Simulation summary

When the (1 1 0) surface of Mg2SSe in I-42d, #122 (12.3-Å-thick slab) is calculated with DFT-PBEsol, the computed lowest direct bandgap is 2.929 eV.
When the (1 1 0) surface of anticotunnite Cs2S (13.5-Å-thick slab) is calculated with rev-vdW-DF2, the computed lowest direct bandgap is 1.287 eV.
We ran HISS+SOC on a (110) film of Ba2CaTeO6 (about 12 Å thick, with S for the outermost O) and found that its computed lowest direct bandgap is 2.634 eV.
We ran GW (G0W0@PBEsol) on InAl3P4 in Cm and found that its computed lowest direct bandgap is 2.371 eV.
We ran sX-LDA on Al2PAs in Pca21 and found that its computed lowest direct bandgap is 1.003 eV.
When the (0 1 0) surface of InSb2Se in P-1, #2 (20.9-Å-thick slab) is calculated with hybrid DFT (HSE06), the computed lowest direct bandgap is 1.243 eV.
As measured, bulk BiTaO4 (P-1) has a band gap of 3.06 eV (powder, UV-vis diffuse reflectance). When the (0 1 0) surface of BiTaO4 in Cm, #8 (5.9-Å-thick slab) is calculated with hybrid DFT (HSE06), the computed lowest direct bandgap is 4.780 eV.
We ran hybrid DFT (HSE06) on Na4UO5 in I4/m, #87 and found that its computed lowest direct bandgap is 4.279 eV.
When the (0 1 0) surface of SrTeO4 in P2/c, #13 (18.1-Å-thick slab) is calculated with DFT-PBEsol, the computed lowest direct bandgap is 1.840 eV.
When Zr2TiSe6 in P-31m, #162 is calculated with HSE06+D3, the computed lowest direct bandgap is 1.346 eV.
When a two-dimensional crystal of Pb2CdI6 in P-31m, #162 (1L nanosheet) is calculated with HSE12, the computed lowest direct bandgap is 3.799 eV.
We ran DFT (LDA) on the (10-10) surface of SrCa2O3 in P-3m1, #164 (9.0-Å-thick slab) and found that its computed lowest direct bandgap is 0.814 eV.
We ran DFT (LDA) on HfS2Br2 in C2/m, #12 and found that its computed lowest direct bandgap is 1.509 eV.
When the (001) surface of Pb5Sn2Se7 in C2/m (9.5 Å film) is calculated with MS0, the computed lowest direct bandgap is 0.610 eV.
We ran DFT-PBEsol on the (0 1 0) surface of Ca2LaTaO6 in C2/m, #12 (11.7-Å-thick slab) and found that its computed lowest direct bandgap is 3.010 eV.
We ran HISS+SOC on the (10-10) surface of Pb6STe5 in P-3m1, #164 (3.9-Å-thick slab) and found that its computed lowest direct bandgap is 0.457 eV.
When Mg2C3 in C2/m is calculated with N12-SX, the computed lowest direct bandgap is 3.077 eV.
Experiment gives CuAlSe2 (chalcopyrite, I-42d) a band gap of 2.7 eV (direct). When CuAlSe2 in P42/m, #84 is calculated with hybrid DFT (HSE06), the computed lowest direct bandgap is 4.096 eV.
When Cu2CdSiSSe3 in Cm is calculated with hybrid DFT (HSE06), the computed lowest direct bandgap is 1.752 eV.
We ran hybrid DFT (HSE06) on the (0 1 0) surface of Sr3Cd2P4 in C2/m, #12 (8.6-Å-thick slab) and found that its computed lowest direct bandgap is 0.782 eV.
When the (0 1 0) surface of Cd3ZnS2Se2 in Amm2, #38 (15.8-Å-thick slab) is calculated with DFT-PBEsol, the computed lowest direct bandgap is 0.825 eV.
When the (100) surface of CuSn2GaO4 in C2/m (11.3 Å film) is calculated with r²SCAN+D3(BJ)-ATM, the computed lowest direct bandgap is 1.538 eV.
When the (110) surface of Cu2HgGeS2Se2 in Fmm2 (5.6 Å film) is calculated with DFT (LDA), the computed lowest direct bandgap is 0.971 eV.
When the (11-20) surface of InGaAlAs3 in P3m1, #156 (6.2-Å-thick slab) is calculated with DFT-PBEsol, the computed lowest direct bandgap is 0.565 eV.
When the (0 1 0) surface of InAlSe2 in C2/c, #15 (12.1-Å-thick slab) is calculated with BLYP, the computed lowest direct bandgap is 0.905 eV.
We ran HSE12 on the (11-20) surface of CuHfNS in R-3m, #166 (5.4-Å-thick slab) and found that its computed lowest direct bandgap is 2.240 eV.
When the (110) surface of HfH2Se2 in C2/m (13.2 Å film) is calculated with hybrid DFT (HSE06), the computed lowest direct bandgap is 1.849 eV.
We ran r²SCAN+rVV10 on a two-dimensional crystal of HfPt2S3Se3 in Cm, #8 (2L) and found that its computed lowest direct bandgap is 1.047 eV.
In experiments on BaCuSF (P4/nmm), the band gap is 3.2 eV (optical measurement). We ran r²SCAN+D4+SOC on BaCuSF in P4/nmm, #129 and found that its computed lowest direct bandgap is 1.894 eV.
When the (11-20) surface of RaCa2As2 in P-3m1 (12.2 Å film) is calculated with HISS+SOC, the computed lowest direct bandgap is 1.697 eV.
We ran hybrid DFT (HSE06) on the (10-11) surface of KSnF3 in R-3, #148 (21.4-Å-thick slab) and found that its computed lowest direct bandgap is 4.686 eV.
Experiment gives In0.75Ga0.25P (P63mc) a band gap of 1.6 eV (nanostructure, 10 K, photoluminescence assigned to band-to-band emission). When the (1 0 0) surface of In3GaP4 in I-42m, #121 (14.4-Å-thick slab) is calculated with DFT (LDA), the computed lowest direct bandgap is 1.100 eV.